When ZrTiGe2Si2 in F222, orthorhombic (+1.5% equibiaxial strain in (001)) is calculated with GGA-PBEsol, the electronic density of states near the Fermi level (within about 0.2 eV) is 0.360 states/eV per atom, the total energy per atom referenced to zero strain is 6.364 meV per atom and the average in-plane normal stress (+ tensile, − compressive) is 4.044 GPa.

We ran Stillinger-Weber (force field) on HgZnS2 in P3m1, trigonal (uniaxial strain ∥ [11-20]: +1.5%) (remark: without LO-TO splitting) and found that its maximum zone-center phonon frequency (no LO-TO splitting) is 449 cm-1.

When GeSi5 in P3m1, trigonal is calculated with PET-OMat-S (machine-learned potential), the second-order elastic constant C44 is 52.42 GPa, the polycrystalline Poisson's ratio ν (Hill average) is 0.214, the calculated Vickers hardness (empirical relation) is 8.799 GPa, the speed of sound (longitudinal, polycrystalline) is 7.532 km/s, the transverse acoustic velocity vT in polycrystalline form is 4.544 km/s and the ΘD (elastic) is 543.1 K.

When WSi3O8 in C2 is calculated with GGA-PBE (remark: doubtful: a missing or small moment may come from starting with too little spin, or none), the computed band gap Eg is 1.22 eV.

When Sb2V2P3Cl3 in Pmm2, orthorhombic (P = 0.5 GPa) is calculated with MACE-MPA-0 (machine-learned potential), the V/N is 23.8 Å³/atom.

We ran PBE0 on RbNa3O2 in P-3m1, trigonal (lattice parameters set to RbAg3O2 values) and found that its computed band gap Eg is 1.95 eV.

Experiment gives NbO2 (I41/a) at ambient pressure a volume of 11.68 Å³/atom (diffraction). We ran PET-OMat-S (machine-learned potential) on niobium(IV) oxide in Fm-3m, cubic (P = 6 GPa) and found that its V/N is 10.5 Å³/atom.

When In3As2Sb in Imm2 (-1% uniaxial strain along [100]) is calculated with PBEsol+D3(BJ), the computed band gap Eg is 0.00 eV.

When TaN in I41md (-1% biaxial strain in the (001) plane) is calculated with GLLB-SC, the hole eff. mass (directional harmonic avg.) is 0.199 m_0.

We ran r²SCAN on Ti2NbVSi8 in C222 and found that its lattice constant a is 8.199 Å, its unit-cell parameter b is 8.500 Å, its length of lattice vector c is 4.735 Å, its mass density is 4.673 g/cm^3 and its mean nearest-neighbor separation is 2.505 Å.

Experiment gives unstrained BaTiO3 (Pm-3m) a band gap of 3.41 eV (thermal gap from high-temperature equilibrium conductivity (above 600 C), conductivity minimum vs PO2). When cubic perovskite barium metatitanate (-1% equibiaxial strain in (111)) is calculated with GW (G0W0 from PBE), the computed band gap Eg is 3.04 eV.

When W4MoN5 in Cm, monoclinic is calculated with PW91, the electronic density of states near the Fermi level (within about 0.2 eV) is 0.533 states/eV per atom.

We ran GGA-PBE on Nb2CN in Pmmm (+0.75% uniaxial strain along [010]) and found that its electronic density of states near the Fermi level (within about 0.4 eV) is 0.427 states/eV per atom, its total energy per atom referenced to zero strain is 0.740 meV per atom and its uniaxial stress (+ tensile, − compressive) is 3.044 GPa.

When an isolated sheet of diarsenic tritelluride (under an in-plane biaxial strain of +1.2%) is calculated with HSE06@PBE, the electron affinity is 4.20 eV.

When LiCu7O4 in C2/m, monoclinic is calculated with GGA-PBEsol, the computed direct band gap is 0.917 eV.

We ran GGA-PBE on LaCu2 in P6/mmm, hexagonal and found that its lowest q = 0 optical phonon frequency ν_opt (minus sign if imaginary) is 112.0 cm-1.